Simulation summary

According to vdW-DF2, PtMoSe4 (P2/m, No. 10) has an electronic DOS in a window of about ±0.2 eV centered on the Fermi energy of 0.708 states/eV per atom.

According to r2SCAN meta-GGA, ZrCuSi2 (P4/nmm, No. 129) (-3% biaxial strain parallel to (001), zero out-of-plane strain) has an electronic DOS in a window of about ±0.2 eV centered on the Fermi energy of 0.341 states/eV per atom, an elastic strain energy of 32.04 meV atom⁻¹ and an average in-plane normal stress (+ tensile, − compressive) of -11.87 GPa.

At the DFT (PBE) level, Ti3PtSi4 (Pm, No. 6) shows an electronic DOS in a window of about ±0.2 eV centered on the Fermi energy of 0.631 states/eV per atom.

At the DFT (PBEsol) level, Ti2CuAl (Pmmm) shows an electronic DOS in a window of about ±0.2 eV centered on the Fermi energy of 0.924 states/eV per atom and a ⟨vF⟩ of 3.372 10⁵ m/s.

According to DFT (PBE), Fe3CoPdNi (P4mm) has an electronic DOS in a window of about ±0.2 eV centered on the Fermi energy of 0.954 states/eV per atom, a spin polarization P close to the Fermi level of -68.26 % and a maximum site-projected spin moment of 2.881 Bohr magnetons.

At the LAK level, AuBiH4 (Cmmm, No. 65) (pressurized to 3 GPa) shows an electronic DOS in a window of about ±0.2 eV centered on the Fermi energy of 0.203 states/eV per atom.

According to optB88-vdW, WMo3N4 (P-3m1, No. 164) (under biaxial strain of +1.5% in the (0001) plane) has an electronic DOS in a window of about ±0.2 eV centered on the Fermi energy of 0.390 states/eV per atom.

At the PBEsol+SOC level, LiNi2Sn (Fm-3m) (+2% biaxial strain in the (110) plane, other dimensions held) shows an electronic DOS in a window of about ±0.2 eV centered on the Fermi energy of 0.673 states/eV per atom and a ⟨vF⟩ of 4.946 10⁵ m/s.

According to DFT-LDA, Au3Sn (Fm-3m, No. 225) (using the Au3Pb cell parameters) has an electronic DOS in a window of about ±0.2 eV centered on the Fermi energy of 0.209 states/eV per atom and a ⟨vF⟩ of 11.34 10⁵ m/s.

According to DFT (PBE), CaCuO2 (P4/mmm) has an electronic DOS in a window of about ±0.2 eV centered on the Fermi energy of 0.178 states/eV per atom and a ⟨vF⟩ of 6.603 10⁵ m/s.

According to GFN1-xTB (tight binding), Nb5Se4 (I4/m, No. 87) has an electronic DOS in a window of about ±0.2 eV centered on the Fermi energy of 1.234 states/eV per atom.

According to DFT-LDA, tetramanganese nitride (P-43m, No. 215) (remark: doubtful) has an electronic DOS in a window of about ±0.2 eV centered on the Fermi energy of 1.304 states/eV per atom.

At the DFT (PBE) level, copper indium oxide (R-3m, No. 166) (pressurized to 20 GPa) (remark: doubtful) shows an electronic DOS in a window of about ±0.2 eV centered on the Fermi energy of 0.260 states/eV per atom.

According to DFT (PBEsol), Ni2GeSi (Pmn21, No. 31) (+2.4% strain along [001], no Poisson relaxation) has an electronic DOS in a window of about ±0.2 eV centered on the Fermi energy of 0.310 states/eV per atom.

At the optB88-vdW level, AuSn2Sb2 (Aea2, No. 41) (under biaxial strain of +2% in the (001) plane) (remark: doubtful) shows an electronic DOS in a window of about ±0.2 eV centered on the Fermi energy of 0.484 states/eV per atom.

At the PBEsol+D3(BJ) level, SnSi3CGe3 (Pmm2, No. 25) (under biaxial strain of -2.4% in the (001) plane) shows an electronic DOS in a window of about ±0.2 eV centered on the Fermi energy of 0.134 states/eV per atom.

According to DFT (PBEsol), WNb3 (Pmma) (on the lattice of WMo3) has an electronic DOS in a window of about ±0.2 eV centered on the Fermi energy of 0.895 states/eV per atom.

At the DFT (PBE) level, diniobium nitride (P-3m1, No. 164) shows an electronic DOS in a window of about ±0.2 eV centered on the Fermi energy of 0.395 states/eV per atom and a ⟨vF⟩ of 6.068 10⁵ m/s.

At the PW91 level, TaNb2C3 (Immm, No. 71) (-2.25% strain along [001], no Poisson relaxation) shows an electronic DOS in a window of about ±0.2 eV centered on the Fermi energy of 0.333 states/eV per atom.

At the vdW-DF2 level, PtSeTe (P3m1, No. 156) (pressurized to 2 GPa) (remark: doubtful: it relaxed to a cell whose proportions differ from the given one's by over 8%) shows an electronic DOS in a window of about ±0.2 eV centered on the Fermi energy of 0.335 states/eV per atom and a ⟨vF⟩ of 4.371 10⁵ m/s.

At the DFT-LDA level, NiPt (P-3m1) shows an electronic DOS in a window of about ±0.2 eV centered on the Fermi energy of 1.941 states/eV per atom, a ⟨vF⟩ of 2.326 10⁵ m/s, a spin polarization P close to the Fermi level of -68.09 % and a maximum site-projected spin moment of 0.783 Bohr magnetons. In the lab, Ni0.5Pt0.5 (alloy, Fm-3m) shows an ordered moment of 0.28 μB (for Ni, magnetic diffuse neutron scattering).

According to DFT (PBE), an isolated sheet of tantalum diselenide has an electronic DOS in a window of about ±0.2 eV centered on the Fermi energy of 0.811 states/eV per atom and an average in-plane Young's modulus of the sheet of 86.03 N/m.

At the PBE+rVV10L level, HfNbGe4 (F222, No. 22) (under biaxial strain of -3% in the (001) plane) shows an electronic DOS in a window of about ±0.2 eV centered on the Fermi energy of 0.295 states/eV per atom.

At the DFT (PBEsol) level, Ti2CdPb (Pmmm, No. 47) (under biaxial strain of +0.75% in the (001) plane) shows an electronic DOS in a window of about ±0.2 eV centered on the Fermi energy of 0.830 states/eV per atom, a ⟨vF⟩ of 3.147 10⁵ m/s, an elastic strain energy of 1.160 meV atom⁻¹ and an average in-plane normal stress (+ tensile, − compressive) of 1.410 GPa.